DFT results

At the HSE level, rock-salt CaSe [Fm-3m] shows a calculated electronic band gap of 3.14 eV. Experiment gives it a band gap of 3.85 eV (NaCl type, single crystal, 2 K, indirect, X conduction band to Gamma valence band).
At the HSE06@PBE level, a two-dimensional crystal of ordered SnSe₀.₅Te₀.₅ (+3% biaxial strain in its plane) shows a calculated electronic band gap of 1.28 eV.
At the GGA-PBEsol level, Ge2ZrSiO6 [P4/mmm] (on the lattice of Ge2ZrTiO6) shows a calculated electronic band gap of 0.54 eV.
According to PBE0@PBE, ordered GaP₀.₂₅As₀.₇₅ [#38] (+3% biaxial strain in the (001) plane, other dimensions held) has a calculated electronic band gap of 1.62 eV. In the lab, GaP0.25As0.75 (alloy, F-43m) shows a band gap of 1.72 eV (film, photoluminescence).
According to GGA-PBE, In₂Al₃BN₆ [#156] has a calculated electronic band gap of 0.24 eV.
According to RPBE, Ir2Pd [I4/mmm] (-1.5% uniaxial strain along [001]) has a calculated electronic band gap of 0.00 eV.
At the HSE level, Mn₆Hg₂CN [#123] shows a calculated electronic band gap of 0.00 eV.
According to revPBE, TaFe₂ [#227] (on the lattice of ZrFe2) has a calculated electronic band gap of 0.00 eV. When unstrained TaFe2 (P63/mmc) is measured, the band gap is 0 eV (metallic, no gap).